Simulation summary

Q: What does DFT (PBE) give for ordered CdS$_{0.75}$Se$_{0.25}$ in Cm (-4.5% (001) biaxial strain) (remark: doubtful)?
A: The strain-induced change in total energy is 24.97 meV atom⁻¹.

Q: What does r2SCAN meta-GGA give for 1:2 ordered perovskite Ba$_{3}$MgNb$_{2}$O$_{9}$ (under uniaxial strain of -2.4% in the [0001] direction)?
A: The orientationally averaged effective hole mass (harmonic average) is 1.362 m0, the strain-induced change in total energy is 6.693 meV atom⁻¹ and the stress along the uniaxial loading direction (positive for tension) is -6.326 GPa.

Task: estimate the GFN1-xTB (tight binding) result for GaAlP2 in P3m1.
Answer: Voigt–Reuss–Hill shear modulus 36.51 GPa, Hill-averaged Young's modulus 92.99 GPa, elastic constant C$_{11}$ 121.9 GPa, elastic constant C$_{12}$ 48.12 GPa, elastic constant C$_{13}$ 32.53 GPa and elastic constant C$_{33}$ 145.8 GPa

Task: estimate the DFT (PBEsol) result for CaCu5-type YCo$_{5}$ (under uniaxial strain of -1.5% in the [0001] direction).
Answer: mean atomic volume 13.0 Å^3/atom
Experiment gives unstrained YCo5 (P6/mmm) a volume of 14.02 Å³/atom (diffraction).

Task: estimate the DFT (PBE) result for ordered Y$_{3}$Ta$_{0.5}$Nb$_{0.5}$O$_{7}$ in C2/m (-1.5% (010) biaxial strain) (remark: doubtful).
Answer: CBM effective mass 2.52 m0

Task: estimate the PET-OMAD-S (machine-learned potential) result for fluorite-type CoSi$_{2}$ (under uniaxial strain of +1% in the [111] direction).
Answer: mean atomic volume 12.5 Å^3/atom
Experimentally, unstrained CoSi2 (Fm-3m) has a volume of 12.87 Å³/atom (diffraction).

Q: What does PBE+U give for AuFeHf$_{2}$F$_{11}$ in C2/m?
A: The net spin moment is 0.27 Bohr magnetons per atom.

Q: What does DFT (PBE) give for MgZn$_{4}$CuO$_{6}$ in P3m1?
A: The mean atomic volume is 12.2 Å^3/atom.